EAM (force field) run on FeCo4Cu3 (Pmmm, #47), +1% biaxial strain in the (100) plane finished: atomic volume = 11.5 Å³ per atom
PET-MAD-S 1.6 (machine-learned potential) run on WRuIr2O8 (Cmm2, #35), +3% uniaxial strain along [100] finished: atomic volume = 11.0 Å³ per atom
AM05 run on Pt5AgP (P4/mmm, #123) finished: atomic volume = 15.1 Å³ per atom
PET-OMat-S (machine-learned potential) run on CoFe5 (Amm2, #38) finished: atomic volume = 10.4 Å³ per atom
r2SCAN run on Ba2NiP2 (I4/mmm, #139), at 2 GPa finished: atomic volume = 30.2 Å³ per atom
r2SCAN run on Sr2Zn3Ge5 (P-4m2, #115) finished: atomic volume = 21.3 Å³ per atom
OFR2 run on body-centered cubic Ag, +2.4% uniaxial strain along [001] finished: atomic volume = 16.8 Å³ per atom [experimental value: unstrained Ag (Fm-3m): volume = 17.05 Å³/atom (293 K, diffraction)]
r2SCAN run on URuIn5 (P4/mmm, #123) (remark: not the ground state) finished: atomic volume = 23.2 Å³ per atom
PET-OMat-S (machine-learned potential) run on Ag3Sn (P6_3/mmc, #194), -0.8% biaxial strain in the (10-10) plane finished: atomic volume = 19.4 Å³ per atom [experimental value: unstrained Ag3Sn (Pmmn): volume = 18.49 Å³/atom (diffraction)]
r2SCAN run on AlInBi4Se8 (P2/m, #10), -2% uniaxial strain along [100] finished: atomic volume = 27.5 Å³ per atom
PBEsol run on HfTiSi2O8 (P3, #143) finished: atomic volume = 21.5 Å³ per atom
r2SCAN+rVV10 run on ScCoBC (Pmm2) finished: atomic volume = 10.9 Å³ per atom